C2 Ta1 W1 (space group P4/mmm) / GGA-PBEsol / DOS near E_F (about ±0.2 eV) 0.394 states/eV per atom / mean carrier speed at the Fermi energy 8.393 10⁵ m/s / polycrystalline shear modulus in the Voigt-Reuss-Hill approximation 216.6 GPa / Young's modulus E in the Hill approximation 543.0 GPa / elastic stiffness coefficient c11 642.3 GPa / elastic stiffness coefficient c12 350.9 GPa
A-type Lu2O3 (space group P-3m1) / SevenNet-l3i5+D3(BJ) (machine-learned potential) / E_f -3.72 eV/atom [measured: Lu2O3 (Ia-3): formation enthalpy -1878 kJ/mol (powder, 298 K, combustion calorimetry)]
InGaNAs (space group R3m) / PET-OMat-S (machine-learned potential) / polycrystalline shear modulus in the Voigt-Reuss-Hill approximation 15.85 GPa / Young's modulus E in the Hill approximation 44.09 GPa / elastic stiffness coefficient c11 73.04 GPa / elastic stiffness coefficient c12 54.26 GPa / elastic stiffness coefficient c13 60.36 GPa / elastic stiffness coefficient c33 145.8 GPa
orthorhombic La2TiO5, +1% biaxial strain in the (010) plane / r2SCAN0 / calculated electronic band gap 6.20 eV